Computed values

* K₂PdSe₁₀ (Pbam), on the r2SCAN+rVV10 structure: G0W0@HSE06 calculated energy gap 2.05 eV
* Rh₂TiSn (I4/mmm): BLYP formation energy per atom -0.60 eV atom⁻¹
* ThSi (Pnma): PBEsol unit cell dimension a 7.902 Å, lattice parameter b 4.077 Å, c 5.840 Å [experiment: a = 7.88, b = 4.15, c = 5.89 Å (diffraction, on the paper's own axes)]
* La₃CuGeSe₇ (P6₃): r²SCAN0 calculated energy gap 3.16 eV [experiment: band gap 2.0 eV (hexagonal, approximate value)]
* α-MoSi₂ (I4/mmm): optB88-vdW V/N 13.8 Å^3/atom [experiment: volume 13.42 Å³/atom (diffraction)]
* bismuthinite (Bi₂S₃) (Pnma): PBE (remark: from a calculation that gave no moduli) elastic stiffness coefficient c11 18.0 GPa, elastic stiffness coefficient c12 11.5 GPa, elastic stiffness coefficient c13 11.1 GPa, elastic stiffness coefficient c33 53.3 GPa, elastic stiffness coefficient c44 24.6 GPa, elastic stiffness coefficient c66 -2.5 GPa
* Na2Zn3(SeO3)4 (C2/c): BLYP formation energy per atom -1.21 eV atom⁻¹
* rocksalt EuTe: r²SCAN+D3 elastic stiffness coefficient c33 102 GPa, elastic stiffness coefficient c44 17.2 GPa, elastic stiffness coefficient c66 17.2 GPa [experiment: C44 16.3 GPa (single crystal, 77.6 K, ultrasonic velocities)]
* Pb2V2O5(SeO3)2 (P-1): PBE+D3 unit cell dimension a 6.861 Å, lattice parameter b 7.217 Å, c 9.898 Å, interaxial angle alpha 97.03 °, unit cell parameter beta 92.84 °, unit-cell parameter γ 95.38 °
* EuGa₂Se₄ (Fddd): rev-vdW-DF2 (remark: in its own antiferromagnetic order) magnetic moment 0.00 Bohr magnetons per atom
* SrMg₃SiN₄ (I4₁/a): PBEsol calculated E_g (direct) 2.85 eV
* galaxite (MnAl₂O₄): r²SCANh V/N 9.8 Å^3/atom
* ZrB₁₂ (Fm3̄m): BLYP elastic stiffness coefficient c33 426 GPa, elastic stiffness coefficient c44 243 GPa, elastic stiffness coefficient c66 243 GPa [experiment: C44 265 GPa (low-temperature measurement)]
* cristobalite-type BPO4 (I-4): rev-vdW-DF2 formation energy per atom -2.38 eV atom⁻¹
* B1 LiH, on the r2SCAN structure: HSE06 with spin-orbit coupling calculated energy gap 3.97 eV
* CuCrO₂ (R3̄m): PBEsol (remark: without LO-TO splitting) highest Γ-point phonon frequency 688 cm-1 [experiment: highest zone-centre phonon 702.7 cm⁻¹ (3-layer polytype, powder, Raman)]
* B1 YbAs: PBE formation energy per atom -1.14 eV atom⁻¹ [experiment: formation enthalpy -61.8 kcal/mol (NaCl structure)]
* Ti₂InC MAX phase: B3LYP bulk modulus B_0 131 GPa [experiment: bulk modulus 148 GPa (211 MAX phase, hexagonal, powder, 300 K, high-pressure synchrotron XRD in DAC)]
* Ni2VGa (Fm-3m): LDA V/N 11.3 Å^3/atom [experiment: volume 12.23 Å³/atom (diffraction)]
* AlTi4N3 (P63/mmc): r²SCAN+D3 V/N 11.1 Å^3/atom [experiment: volume 11.33 Å³/atom (diffraction)]
* SrFe2As2 (I4/mmm): PBEsol formation energy per atom -0.58 eV atom⁻¹
* EuO (Fm3̄m): r²SCANh formation energy per atom -2.98 eV atom⁻¹ [experiment: formation enthalpy -592 kJ/mol (298 K)]
* β-Na2S2 (P63/mmc): PET-OMat (a learned potential that was trained on PBE), at its own relaxed structure and not DFT's formation energy per atom -0.84 eV atom⁻¹ [experiment: formation enthalpy -398 kJ/mol (powder, 298.15 K, experimental value quoted from the National Bureau of Standards tables)]
* Ca₂N (R3̄m): optB88-vdW formation energy per atom -0.97 eV atom⁻¹
* Mn₂ZnAs₂ (P3̄m1): LDA (remark: it relaxed far from the starting structure; in its own antiferromagnetic order) magnetic moment 0.00 Bohr magnetons per atom
* monoclinic Cu₂GeS₃: HSE06 calculated E_g (direct) 1.35 eV [experiment: band gap 1.59 eV (exciton photoluminescence)]
* B31 NiSi: PBEsol formation energy per atom -0.59 eV atom⁻¹ [experiment: formation enthalpy -85.3 kJ/mol (298 K)]
* MgFe₂O₄ (Imma): revPBE+D3 (remark: D3 may have made this false) Fe spin magnetic moment m_s 3.48 μ_B [experiment: MgFe2O4 (spinel, Fd-3m): ordered moment 3.89 μB (for Fe, Fe3+ on tetrahedral A site, 14 mol% Mg on A sites, neutron diffraction)]
* CeMoO4Cl (Pc): vdW-DF-cx V/N 15.1 Å^3/atom [experiment: volume 15.71 Å³/atom (297 K, diffraction)]
* gamma-Ni₃₁Si₁₂: RPBE V/N 11.3 Å^3/atom [experiment: volume 11.01 Å³/atom (diffraction)]
* orthorhombic Sb2Se3 (Pnma), on the r2SCAN+rVV10 structure: an optimally tuned hybrid with spin-orbit coupling calculated energy gap 1.25 eV [experiment: band gap 1.2 eV (orthorhombic, 0 K, approximate)]
* perovskite YbFeO₃: r²SCAN cohesive energy 5.62 eV atom⁻¹